ZnZr4Hf (P4/mmm)
functional: GGA-PBEsol
ΔHf: -0.07 eV/atom

Cr3Si-type RhNb3
functional: optPBE-vdW
average volume per atom: 17.3 Å3/atom
experimental value: volume 16.73 Å³/atom (diffraction)

VCoSi (F-43m), +0.8% biaxial strain in the (001) plane
functional: DD-RSH-CAM
computed E_gap: 1.25 eV

A15-type V3Ge, -2.4% uniaxial strain along [110]
functional: WC
electronic DOS in a window of about ±0.2 eV centered on the Fermi energy: 1.468 states/eV per atom

LaCO3F (P-62m), +1.2% shear strain between [0001] and [11-20]
functional: GGA-PBEsol
static dielectric constant κ: 14.1

W3Ti (P4/mmm)
functional: PET-MAD-S 1.6 (machine-learned potential)
lowest optical phonon frequency at Γ (imaginary shown as negative): 140.5 1/cm

PbSi2CGe2 (Imm2)
functional: rev-vdW-DF2
electronic DOS in a window of about ±0.2 eV centered on the Fermi energy: 0.368 states/eV per atom

BaMgSn2Te4 (P2/m)
functional: GGA-PBEsol
average volume per atom: 32.8 Å3/atom

PbCsO6I (P312), at 20 GPa
functional: CHGNet 0.3.0 (machine-learned potential)
average volume per atom: 14.3 Å3/atom

HgLiBr3 (C2/m), -1% biaxial strain in the (001) plane
functional: sX-LDA
computed Eg (direct): 2.733 eV

Mo3SSe3Te2 (P3m1)
functional: r2SCAN+SOC
electronic DOS in a window of about ±0.2 eV centered on the Fermi energy: 0.313 states/eV per atom

GaAl4PSb4 (R3m), +1% biaxial strain in the (0001) plane
functional: MACE-MPA-0 (machine-learned potential)
remark: without LO-TO splitting
ω_max(Γ): 381 1/cm

rock-salt lead selenide
functional: HLE17
computed E_gap: 1.17 eV
experimental value: band gap 0.26 eV (rocksalt, direct)

K5RbP2 (P3m1), -1.5% biaxial strain in the (0001) plane
functional: PET-OMat-S+D3(BJ) (machine-learned potential)
lowest optical phonon frequency at Γ (imaginary shown as negative): 54.01 1/cm

α-quartz SiO2 (P3221)
functional: non-SCC DFTB (tight binding)
average volume per atom: 12.3 Å3/atom
experimental value: volume 12.56 Å³/atom (diffraction)

Y2ZnAlC (P4/mmm)
functional: PET-OMat-S (machine-learned potential)
K0: 87 GPa